[MACE-MPA-0 (machine-learned potential)] SnPbCaSrO6 (Pc): isotropic shear modulus μ (Hill approximation) = 61.14 GPa, Young's modulus (Voigt–Reuss–Hill average) = 157.9 GPa, highest zone-center phonon frequency of the computed cell = 632.7 1/cm, ΔH_mix relative to Sr2PbSnO6 (P21/c) and Ca2PbSnO6 (P21/c) = 6.589 meV per atom, Poisson's ratio (Voigt–Reuss–Hill average) = 0.292, speed of sound (longitudinal, polycrystalline) = 5.654 km s⁻¹
[HSE06 hybrid DFT] Al6RhIrTi (P4mm): theoretical band-gap energy = 0.00 eV
[DFT-LDA] SnPbK2As2 (P3m1): electron band mass = 0.15 m_0
[HSE06 hybrid DFT] PtAgCu (P3m1): formation energy per atom = -0.09 eV/atom
[HSE06 hybrid DFT] ordered Mg0.2Zn0.8S0.2Se0.8 (I-4m2): mean atomic volume = 23.1 Å³ per atom
[MGGAC] PtSeTe (P-3m1): electronic density of states near the Fermi level (within about 0.2 eV) = 0.331 states/eV per atom
[DFT (PBEsol)] AuBa2As (Fm-3m): lowest zone-center optical phonon frequency (negative if imaginary) = 55.71 1/cm, directionally averaged lattice thermal conductivity κL at 300 K = 0.834 W/mK, lattice thermal conductivity (κxx + κyy + κzz)/3 at 300 K with one isotope per element = 0.835 W/mK
[r2SCAN+D3(BJ)] CSbO3 (R-3m), same cell size and shape as CBiO3: lowest zone-center optical phonon frequency (negative if imaginary) = -179.4 1/cm
[r2SCAN meta-GGA] GaMn2LiO4 (I-42m) (remark: not the ground state): formation energy per atom = -2.00 eV/atom
[r2SCAN meta-GGA] GaPd2Ba (R-3m): intrinsic resistivity at 300 K = 25.9 micro-ohm cm
[HSE06 hybrid DFT] BaHN (I4mm): theoretical band-gap energy = 2.67 eV
[HSE06 hybrid DFT] PdPtFe2 (P4/mmm): electronic density of states near the Fermi level (within about 0.2 eV) = 0.393 states/eV per atom, spin polarisation near the Fermi level = -58.99 %, max. atomic spin moment ms = 3.525 Bohr magnetons
[LDA (VWN)] PdTe2 (P-3m1), -0.75% uniaxial strain along [0001]: electronic density of states near the Fermi level (within about 0.2 eV) = 0.489 states/eV per atom, average vF = 6.360 10⁵ m/s
[r2SCAN meta-GGA] Ag4TiY (Cmmm): density = 8.200 g/cm^3, average nearest-neighbor distance ⟨dNN⟩ = 2.891 Å, length of lattice vector a = 5.064 Å, cell parameter along the b axis = 9.051 Å, lattice parameter c = 5.022 Å, ⟨dNN⟩ (Ti site, 10-fold coordination) = 2.952 Å
[PET-OMat-S (machine-learned potential)] ordered Cd0.25Hg0.25Zn0.5Se (P3m1), at p = 4 GPa: mean atomic volume = 25.1 Å³ per atom
[SevenNet-l3i5 (machine-learned potential)] CsO4I (F-43m): lowest zone-center optical phonon frequency (negative if imaginary) = -94.90 1/cm
[evGW0@r2SCAN] Sc2Sr2O5 (C2/m), at p = 10 GPa: theoretical band-gap energy = 5.41 eV
[PET-OMAD-S (machine-learned potential)] Al3PAs2 (Imm2): elastic Debye temperature θD = 399.0 K
[DFT (PBEsol)] Pt2Mn3 (P4/mmm) (remark: not the ground state; doubtful): elastic stiffness coefficient c13 = 161.0 GPa, elastic stiffness coefficient c33 = 236.2 GPa, elastic stiffness coefficient c44 = 114.0 GPa, max. atomic spin moment ms = 3.721 Bohr magnetons, Poisson's ratio (Voigt–Reuss–Hill average) = 0.305, speed of sound (longitudinal, polycrystalline) = 4.503 km s⁻¹
[LAK] TiRhAl2 (P-6m2), on the lattice of TiAgAl2: electronic density of states near the Fermi level (within about 0.2 eV) = 0.817 states/eV per atom, average vF = 3.027 10⁵ m/s
[HSE06 hybrid DFT] ZnPtSr (P63/mmc): lowest zone-center optical phonon frequency (negative if imaginary) = 53.62 1/cm
[rev-vdW-DF2] BiSc2Se (R-3m): elastic Debye temperature θD = 284.5 K
[PET-MAD-S 1.6 (machine-learned potential)] AlZnTa2 (Amm2): incompressibility = 158 GPa
[PBEsol on HSE06 bands + SOC] InGaZnO4 (R3m), -2% biaxial strain in the (11-20) plane: one-third of the trace of the electron mobility tensor at 300 K = 318.4 cm2/V·s, average electron mobility μe parallel to the strain plane at 300 K = 304.1 cm2/V·s, out-of-plane component of the electron mobility μn under in-plane strain (300 K) = 346.8 cm2/V·s [lab value: InGaZnO4 (amorphous): electron mobility 15 cm²/(V s) (Hall mobility, high-quality film, as deposited, 3-5e19 carriers per cm3)]
[TM] Lu2TeSeH2 (P-6m2), (2,2) superlattice: mean atomic volume = 16.4 Å³ per atom
[HSE06 hybrid DFT] wolframite-type zinc molybdenum oxide, uniaxial strain ε = -1.5% along [001] (remark: without LO-TO splitting): ω_max(Γ) = 919 1/cm [lab value: unstrained ZnMoO4 (P2/c): highest zone-centre phonon 878 cm⁻¹ (powder, FT-Raman)]
[HSE06 hybrid DFT] SnAu4Pd (C2/m), +0.75% isotropic strain within the (010) plane: electronic density of states near the Fermi level (within about 0.2 eV) = 0.259 states/eV per atom
[SevenNet-0 (machine-learned potential)] orthorhombic perovskite lanthanum scandium oxide, +0.8% isotropic strain within the (001) plane: strain energy = 1.286 meV per atom, average of the two in-plane principal stresses (tension taken as positive) = 1.878 GPa
[PET-MAD-S 1.6 (machine-learned potential)] Mo3Ag2Cu3 (Amm2): formation energy per atom = 0.46 eV/atom
[AM05] Al2In2NP3 (P3m1): mean atomic volume = 20.4 Å³ per atom
[HSE06 hybrid DFT] Nb2V3Fe (R-3m), +1.5% biaxial strain in the (0001) plane (remark: without LO-TO splitting): ω_max(Γ) = 416 1/cm
[DFT (PBEsol)] Y2InSc2N5 (I4mm) (remark: doubtful: the gap is so narrow that the bands may be inverted): electron band mass = 0.20 m_0